Simulation summary

Formula & Symmetry & System & experimental value & Theory & Remark & Result \\
\hline
cubic Ni7Ru & Im-3m & - & - & SevenNet-l3i5 (machine-learned potential) & - & elastic tensor component C11 192.4 GPa; elastic tensor component C12 233.3 GPa; elastic tensor component C44 144.2 GPa \\
orthorhombic Na2GeO3 & Cmc2_1 & at 20 GPa & - & r2SCAN & - & conduction-band effective mass 0.43 m_0 \\
B2 NiMn & Pm-3m & - & volume = 13.23 Å³/atom (diffraction) & LDA & - & V/N 11.3 Å³ per atom \\
monoclinic ordered SnS1.75Se0.25 & Pm & +3% uniaxial strain along [100] & - & SevenNet-l3i5+D3(BJ) (machine-learned potential) & - & total energy per atom referenced to zero strain 5.738 meV per atom; uniaxial tensile stress (negative in compression) 2.581 GPa \\
orthorhombic Ta2NbGe6 & C222 & - & - & PBE & - & E_form -0.26 eV atom⁻¹ \\
orthorhombic ordered Si0.5Ge0.5 & Ama2 & +1.6% uniaxial strain along [100] & Si0.5Ge0.5 (diamond-type random alloy, Fd-3m): highest zone-centre phonon = 490 cm⁻¹ (film, 300 K, Raman scattering) & Tersoff (force field) & without LO-TO splitting & top zone-centre optical mode 492 cm⁻¹ \\
CSi5 & Imm2 & - & - & GFN1-xTB (tight binding) & - & V/N 17.8 Å³ per atom \\
tetragonal WIrO6 & P4/mmm & - & - & PBE & - & density of states within about 0.2 eV of the Fermi energy 0.387 states/eV per atom \\